Computed values

(10-10) ScGaS3 surface [P31c]
functional: r2SCAN+rVV10
ionization energy: 6.03 eV

Ta2Ag2Al2C [R-3m]
functional: r2SCAN
shear modulus: 58 GPa
Young's modulus: 152 GPa

Hg2Al4SnSiAs8 [C2]
functional: r2SCAN+rVV10
formation energy: -0.31 eV per atom

CsAg2I3 [Pnma]
functional: r2SCAN
volume: 41.1 Å³ per atom
observed: volume 39.52 Å³/atom (diffraction)